DFT results

- SrPb2Ti3O9 (P4mm), V substituting for Ti (site 1 of 3), 8.33% V: DFT-PBE (remark: doubtful) largest spin moment on one atom 0.731 μB
- monoclinic ordered Hf1.5Ti0.5NbN3 (#12), (100) facet, 6.7 Å film: DFT-PBE work function 2.48 eV
- rhombohedral BiSbSeTe2 (#160), 2D slab, 3 layers: HSE06@PBE (remark: doubtful) ionization potential 5.02 eV
- orthorhombic InGa2Sb3 (#44): PET-MAD-S 1.6 (machine-learned potential) volume 30.8 Å³ per atom
- tetragonal Pb3S2Se (#139): DFT-PBEsol volume 26.6 Å³ per atom
- cubic AuLiGa (#216), (110) facet, 19.1 Å film: DFT (r2SCAN) work function 3.49 eV
- In3AlO6 (R3), neutral In vacancy (site 1 of 3), 40-atom cell: optB88-vdW net spin moment of the cell 3 μB, largest spin moment on one atom 0.420 μB
- monoclinic ordered Ga0.875Al0.125N (#8), P_N defect (site 2 of 6), 1 in 24: DFT (r2SCAN) substitution energy 2.42 eV
- L12 CuNi3: MEAM (force field) energy of mixing from Ni and Cu in the Fm-3m structure 30.00 meV/atom
- trigonal Ga2AlAsSb2 (#156), (11-20) facet, 6.4 Å film: DFT-PBE electron affinity 4.53 eV
- GeSb2SeTe3 (R3m), sheet, 2 layers: hybrid DFT (HSE06) (remark: doubtful: the k-points may have missed a band edge, or a crossing of bands) calculated band gap 0.15 eV
- In5GaSe4S2 (Cm), sheet, 1 layer: PBE+D3(BJ) (remark: doubtful) ionization potential 6.08 eV
- trigonal ordered AlP0.5As0.5 (#156), Zn_Al defect (site 3 of 6), 1 in 24: DFT (LDA) (remark: doubtful: the moment doesn't fit the electron count, so bands are partly filled on this k-mesh) net spin moment of the cell 0.556 μB, largest spin moment on one atom 0.114 μB
- tetragonal CsTlIBr2 (#123): MACE-MPA-0 (machine-learned potential) formation energy -1.19 eV per atom
- rhombohedral tantalum(IV) sulfide (#166), 2D slab, 5 layers: rSCAN density of states at the Fermi level 0.462 states/eV per atom
- B2 TiZn, (110) facet, 11.0 Å film: SevenNet-l3i5 (machine-learned potential) surface energy 1.40 J/m²
- trigonal Ti2NbMoN4 (#164), W_Mo defect, 1 in 4: DFT-PBEsol substitution energy 0.27 eV
- monoclinic ordered Mg0.6Zn0.4O (#12): PBE+D3(BJ) (remark: doubtful) hole mass (harmonic mean over directions) 1.573 m_e
- B2 potassium iodide: DFT-PBE volume 40.7 Å³ per atom [lab value: KI (Fm-3m): volume = 44.09 Å³/atom (diffraction)]
- orthorhombic zirconium disilicide (#63), (001) facet, 3.7 Å film: DFT (r2SCAN) work function 4.23 eV [lab value: ZrSi2 (Cmcm): work function = 3.95 eV]
- trigonal ordered Sn0.125Ge0.625Si0.25 (#156): SCAN density of states within about 0.4 eV of the Fermi level 0.050 states/eV per atom
- orthorhombic Cd2ZnS2Se (#44), (100) facet, 4.1 Å film: hybrid DFT (HSE06) calculated band gap 3.21 eV
- 2H-silicon, (11-20) facet, 3.8 Å film, hydrogen-capped: PW91 (remark: doubtful: it includes the strain energy of another functional's geometry) surface energy relative to the bulk and H2 molecules 0.032 J/m²
- ZnCd3S3Se (Cm): optB88-vdW hole mass (harmonic mean over directions) 0.281 m_e, energy of mixing from Zn4S3Se and Cd4S3Se in the Cm structure 14.29 meV/atom